Computed values

compound & space group & system & method & remark & result & lab value \\
\hline
BaZrTe$_3$ & #194 & - & PW91 & - & density of states within about 0.2 eV of the Fermi energy 0.394 states/eV per atom & - \\
HfVN2 & P-6m2 & - & DFT-LDA & - & density of states within about 0.2 eV of the Fermi energy 0.423 states/eV per atom; mean Fermi speed 3.396 10⁵ m/s & - \\
HfTaNbN3 & Imm2 & +2.4% uniaxial strain along [001] & GGA-PBE & - & density of states within about 0.2 eV of the Fermi energy 0.290 states/eV per atom; E$_{strain}$ 5.476 meV atom⁻¹; uniaxial normal stress (compression negative) 6.644 GPa & - \\
CsCl-type CaHg & - & - & revPBE & - & density of states within about 0.2 eV of the Fermi energy 0.557 states/eV per atom; mean Fermi speed 7.843 10⁵ m/s; direction-averaged ω$_p$ 6.459 eV; direction-averaged ρλ 10.68 10⁻¹⁶ Ω m² & - \\
2H-Ag & - & +1.5% biaxial strain parallel to (11$\bar{2}$0), zero out-of-plane strain & DFT-LDA & - & density of states within about 0.2 eV of the Fermi energy 0.295 states/eV per atom; mean Fermi speed 13.05 10⁵ m/s & - \\
PtNiTe$_2$ & #164 & -0.75% uniaxial deformation along [1$\bar{1}$00] & GGA-PBE & - & density of states within about 0.2 eV of the Fermi energy 0.644 states/eV per atom; E$_{strain}$ 0.193 meV atom⁻¹; uniaxial normal stress (compression negative) -0.438 GPa & - \\
BiRuO$_3$ & #161 & - & PW91 & - & density of states within about 0.2 eV of the Fermi energy 0.690 states/eV per atom & - \\
MgSiN2 & P-6m2 & - & DFT-LDA & - & density of states within about 0.2 eV of the Fermi energy 0.542 states/eV per atom; mean Fermi speed 2.288 10⁵ m/s & - \\
Ta$_4$WN$_5$ & #187 & -2% uniaxial deformation along [0001] & GGA-PBEsol & - & density of states within about 0.2 eV of the Fermi energy 0.206 states/eV per atom; E$_{strain}$ 9.774 meV atom⁻¹; uniaxial normal stress (compression negative) -15.11 GPa & - \\
AuCu$_6$ & #166 & -1% uniaxial deformation along [0001] & RPBE & - & density of states within about 0.2 eV of the Fermi energy 0.302 states/eV per atom & - \\
WS$_3$ & #221 & - & r2SCAN meta-GGA & - & density of states within about 0.2 eV of the Fermi energy 0.604 states/eV per atom; mean Fermi speed 5.418 10⁵ m/s; polycrystalline shear modulus in the Voigt-Reuss-Hill approximation 46.45 GPa; Hill-averaged Young's modulus 121.1 GPa; elastic tensor component C$_{11}$ 229.2 GPa; elastic tensor component C$_{12}$ 39.48 GPa & - \\
double perovskite La$_2$CrFeO$_6$ & #148 & -2% uniaxial deformation along [0001] & GGA-PBE & not the ground state & density of states within about 0.2 eV of the Fermi energy 0.619 states/eV per atom; electron spin polarization in an energy window around E$_F$ 13.80 %; maximum local spin moment 3.825 μB; E$_{strain}$ 3.248 meV atom⁻¹; uniaxial normal stress (compression negative) -4.037 GPa & - \\
NbSiC$_2$ & #115 & - & GGA-PBEsol & - & density of states within about 0.2 eV of the Fermi energy 0.626 states/eV per atom; mean Fermi speed 3.584 10⁵ m/s & - \\
V$_2$Se$_5$ & #139 & - & RPBE & - & density of states within about 0.2 eV of the Fermi energy 0.737 states/eV per atom & - \\
PbTaO$_3$ & #221 & under 20 GPa pressure & GGA-PBE & - & density of states within about 0.2 eV of the Fermi energy 0.401 states/eV per atom & - \\
CaMnBi2 & P4/nmm & +1.5% shear strain between [110] and [001] & GGA-PBEsol & not the ground state & density of states within about 0.2 eV of the Fermi energy 0.680 states/eV per atom; electron spin polarization in an energy window around E$_F$ -18.25 %; maximum local spin moment 3.653 μB & unstrained CaMnBi2 (P4/nmm): ordered moment 3.68 μB (single crystal, for Mn, 50 K, single-crystal neutron diffraction) \\
CdMnAsCl & R3m & -1% biaxial strain in the (10-10) plane & GGA-PBE & not the ground state & density of states within about 0.2 eV of the Fermi energy 0.392 states/eV per atom; mean Fermi speed 2.737 10⁵ m/s; electron spin polarization in an energy window around E$_F$ -45.34 %; maximum local spin moment 4.135 μB; E$_{strain}$ 0.746 meV atom⁻¹; average in-plane stress (tensile positive) -0.381 GPa & - \\
Pb₂HfNbO₆ & P4/mmm & - & GGA-PBE & - & density of states within about 0.2 eV of the Fermi energy 0.442 states/eV per atom & - \\
WTaSe3Te & P3m1 & -0.8% uniaxial strain along [11-20] & optB86b-vdW & - & density of states within about 0.2 eV of the Fermi energy 0.625 states/eV per atom & - \\
Co$_2$AuBi & #4 & under 4 GPa pressure & r2SCAN meta-GGA & - & density of states within about 0.2 eV of the Fermi energy 0.527 states/eV per atom; electron spin polarization in an energy window around E$_F$ -49.18 %; maximum local spin moment 1.896 μB & - \\
HgSbSe$_2$ & #166 & using the NaSbSe$_2$ cell parameters & GGA-PBEsol & - & density of states within about 0.2 eV of the Fermi energy 0.488 states/eV per atom; mean Fermi speed 7.105 10⁵ m/s & - \\
Ge$_2$Ga$_2$Te$_5$ & #164 & +0.8% (0001) biaxial strain & DFT-LDA & doubtful & density of states within about 0.2 eV of the Fermi energy 0.393 states/eV per atom & - \\
Ti$_2$PbC & #194 & +0.75% (0001) biaxial strain & GGA-PBEsol & - & density of states within about 0.2 eV of the Fermi energy 0.537 states/eV per atom; E$_{strain}$ 1.295 meV atom⁻¹; average in-plane stress (tensile positive) 2.410 GPa & - \\
Cu$_2$MnSnTe$_4$ & #121 & - & GGA-PBEsol & - & density of states within about 0.2 eV of the Fermi energy 0.282 states/eV per atom; electron spin polarization in an energy window around E$_F$ -0.49 %; maximum local spin moment 3.913 μB & - \\